Simulation summary

At the r2SCAN level, TaW3 (Immm) (+1.5% biaxial strain in the (100) plane) shows an atomic volume of 16.7 A^3/atom.
According to rVV10, C₅H₄N₂O₃S₂ (P-1, no. 2) has an atomic volume of 10.9 A^3/atom. Experimentally, C5H4N2O3S2 (P-1) has a volume of 11.38 Å³/atom (293 K, diffraction).
According to r2SCAN, TiCo₇ (Fm-3m, no. 225) (remark: doubtful) has an atomic volume of 11.3 A^3/atom.
At the GFN1-xTB (tight binding) level, WS₂ (P-6m2, no. 187) (ε_biax = +1.5% in the (0001) plane) (remark: doubtful: it relaxed to a cell whose proportions differ from the given one's by over 8%) shows an atomic volume of 17.9 A^3/atom. Experiment gives unstrained WS2 (R3m) a volume of 17.74 Å³/atom (diffraction).
At the MACE-MPA-0 (machine-learned potential) level, Y₃Sc₂InN₆ (Pmm2, no. 25) shows an atomic volume of 13.4 A^3/atom.
At the LDA level, TiMoCN (R3m, no. 160) (P = 3 GPa) shows an atomic volume of 9.6 A^3/atom.
At the PBEsol level, Sr₂ZrPt₃Sb₄ (P-4m2, no. 115) (ε_biax = +1.2% in the (001) plane) shows an atomic volume of 24.1 A^3/atom.
At the PET-OMAD-S (machine-learned potential) level, CaZrN₂ (P4/mmm, no. 123) (ordering with P2/m symmetry, 67% of pairs unlike) shows an atomic volume of 12.6 A^3/atom.
According to PET-MAD-S 1.6+D3(BJ) (machine-learned potential), C₄H₁₂Cl₂PtS₂ (P2₁/c, no. 14) has an atomic volume of 11.2 A^3/atom.
At the PET-OMat-S (machine-learned potential) level, TiMoSi₆C₈ (R3m, no. 160) (P = 20 GPa) shows an atomic volume of 10.2 A^3/atom.
According to MEAM (force field), Co₇Pd (P-6m2, no. 187) (ε_biax = -0.5% in the (10-10) plane) has an atomic volume of 11.7 A^3/atom.
According to HSE06, Hf₄Ir₃Au (Pm, no. 6) has an atomic volume of 18.3 A^3/atom.
According to r2SCAN, Y3Ni2AgAl3 (P-62m) has an atomic volume of 19.1 A^3/atom.
At the r2SCAN level, Hf5Mn4Cu (P4/mmm) (remark: doubtful) shows an atomic volume of 17.7 A^3/atom.
According to r2SCAN, Lu₆PtIn₂ (P-62m, no. 189) has an atomic volume of 25.9 A^3/atom.
According to r2SCAN, Zr₆AlSi (P-6m2, no. 187) has an atomic volume of 20.5 A^3/atom.
According to r2SCAN+rVV10, PbGeBr₄ (P2/m, no. 10) has an atomic volume of 32.0 A^3/atom.
According to BEEF-vdW, Sr₃Zn₂Sn₂ (Immm, no. 71) (ε_biax = -1.5% in the (001) plane) has an atomic volume of 31.6 A^3/atom.
According to r2SCAN, layered perovskite Sr₂Nb₂O₇ (Cmc2₁, no. 36) (-0.8% uniaxial strain parallel to [001]) has an atomic volume of 13.9 A^3/atom. When unstrained Sr2Nb2O7 (Cmc21) is measured, the volume is 13.58 Å³/atom (diffraction).
According to PBEsol, GaB₅P₆ (P3m1, no. 156) (ε_biax = -3% in the (10-10) plane) has an atomic volume of 12.1 A^3/atom.
According to vdW-DF3-opt1, TaNbS (P4mm, no. 99) has an atomic volume of 16.8 A^3/atom.
According to LDA, BaLuTe₂Br (P4/mmm, no. 123) has an atomic volume of 34.2 A^3/atom.
According to LDA, CdSnTe₂ (P4/mmm, no. 123) has an atomic volume of 27.8 A^3/atom.
At the r2SCAN level, Cd₄SnTe₅ (I4/mmm, no. 139) shows an atomic volume of 28.9 A^3/atom.
According to BLYP, CuGaSi₂O₆ (R3, no. 146) (ε_biax = +2% in the (0001) plane) has an atomic volume of 10.0 A^3/atom.
According to CHGNet 0.3.0 (machine-learned potential), La₄As₂SSe₂ (C2/m, no. 12) has an atomic volume of 29.9 A^3/atom.
At the SCC-DFTB (tight binding) level, face-centered cubic Ag (ε_biax = +0.75% in the (110) plane) shows an atomic volume of 19.4 A^3/atom. Experiment gives unstrained Ag (Fm-3m) a volume of 17.06 Å³/atom (diffraction).
At the BEEF-vdW level, ordered ZrPtTe₁.₅Se₂.₅ (Pm, no. 6) (+0.8% uniaxial strain parallel to [010]) shows an atomic volume of 28.2 A^3/atom.
According to r2SCAN, Al2InAs3 (Cmc21) (-1.5% uniaxial strain along [001]) has an atomic volume of 24.3 A^3/atom.
According to HSE06+D3, C₄H₅I₃O₃ (P-1, no. 2) (P = 6 GPa) has an atomic volume of 12.4 A^3/atom.
According to SevenNet-0 (machine-learned potential), NiPtSi₂ (Pmn2₁, no. 31) has an atomic volume of 13.8 A^3/atom.
At the PET-OMAD-S (machine-learned potential) level, MgHgPt₃Si (R3m, no. 160) shows an atomic volume of 16.2 A^3/atom.